Simulation summary

ordered Mg0.5Zn0.5O (#12), lattice parameters set to MgMnO2 values | PBEsol | hole mass (harmonic mean over directions) 1.113 m_e
Ni2NdSi2 (#139) | PBEsol | density of states within about 0.2 eV of the Fermi level 2.196 states/eV per atom | spin polarisation near the Fermi level 62.03 % | largest spin moment on one atom 2.931 μB
TiSi2O6 (C2), +1.6% uniaxial strain along [010], other dimensions held | rigid-ion Morse (force field) | energy relative to the unstrained cell 0.728 meV/atom | uniaxial stress, positive in tension 1.008 GPa
MgO (Fm-3m) | PBEsol | volume 9.3 Å³ per atom [measured: volume 9.35 Å³/atom (300 K, diffraction)]
FeSnGe (#46), NM calculation | PBE (remark: doubtful: it includes the strain energy of another functional's geometry) | energy relative to the ferromagnetic start 196.7 meV per Fe atom
cristobalite-type BPO4 (#82), +0.5% uniaxial strain parallel to [100] | HSE06@PBE | computed band gap 9.55 eV
OsNbO4 (#65), -1% uniaxial strain parallel to [100] | BLYP | density of states within about 0.2 eV of the Fermi level 0.567 states/eV per atom
Zn5S2Te3 (R3m), -1.5% uniaxial strain along [1-100] | PET-OMAD-S (machine-learned potential) | energy relative to the unstrained cell 1.192 meV/atom | uniaxial stress, positive in tension -1.054 GPa